First-principles data

Task: estimate the TM result for VRh in Cmcm.
Answer: atomic volume 13.5 Å^3/atom
Measurements on VRh (P4/mmm) find a volume of 13.58 Å³/atom (diffraction).

Q: What does SOGGA give for KTlPb2Br6 in R3?
A: The elastic tensor component C13 is 17.69 GPa, the elastic tensor component C33 is 19.92 GPa, the elastic tensor component C44 is 7.04 GPa, the VRH Poisson's ratio is 0.393, the vL (polycrystal) is 2.280 km/s and the transverse sound velocity vt of the polycrystalline aggregate is 0.956 km/s.

Task: estimate the PBEsol result for HfSe2 in Pnma.
Answer: lattice parameter a 7.192 Å, lattice parameter b 3.862 Å, c-axis lattice parameter 8.613 Å, calculated density 9.342 g/cm³ and mean NN distance 2.741 Å
Measurements on HfSe2 (P-3m1) find a density of 7.46 g/cm³.

Task: estimate the PET-OMat-S (machine-learned potential) result for monoclinic CdCu₂SSeSiTe₂ in Cm.
Answer: atomic volume 24.8 Å^3/atom

Q: What does MACE-MPA-0 (machine-learned potential) give for black orthorhombic cesium lead triiodide (+0.5% biaxial strain parallel to (001)) (remark: without LO-TO splitting)?
A: The highest-frequency Γ mode without LO–TO splitting is 123 cm^-1.

Q: What does PBEsol give for Sc2GaP in Cmcm?
A: The lowest q = 0 optical phonon frequency ν_opt (minus sign if imaginary) is 78.66 cm^-1.

Q: What does r2SCAN give for InCu3O2 in R-3m (at 5 GPa)?
A: The density of states within about 0.2 eV of the Fermi energy is 0.091 states/eV per atom, the direction-averaged Drude plasma frequency is 2.118 eV, the Drude ħω_p (ab-plane component) is 2.384 eV, the c-axis Drude plasma frequency is 1.448 eV, the ⟨ρλ⟩ (orientational average) is 63.17 10⁻¹⁶ Ω m² and the ρλ figure of merit for basal-plane transport is 51.12 10⁻¹⁶ Ω m².

Q: What does PBEsol give for rhombohedral CdO₅Zn₄ in R3m?
A: The isotropic shear modulus μ (Hill approximation) is 32.05 GPa, the Hill Young's modulus EH is 88.99 GPa, the elastic tensor component C11 is 176.7 GPa, the elastic tensor component C12 is 111.1 GPa, the elastic tensor component C13 is 99.98 GPa and the elastic tensor component C33 is 223.9 GPa.